Calculations on w-AlN with PET-OMAD-S (machine-learned potential) yield an elastic constant C44 of 104.2 GPa, a Poisson's ratio (Hill average) of 0.248, a longitudinal speed of sound in a polycrystal of 10.36 km/s, a transverse speed of sound in a polycrystal of 6.001 km/s and an elastic Debye temperature of 906.5 K. Experimentally, it has a C44 of 118 GPa (hexagonal, single crystal, 298 K), a Poisson's ratio of 0.24 (ceramic, 298 K, hot-pressed), a longitudinal speed of sound of 11 km/s, a transverse speed of sound of 6333 m/s (wurtzite) and a Debye temperature of 967 K (from elastic constants, from the measured elastic constants of Gerlich).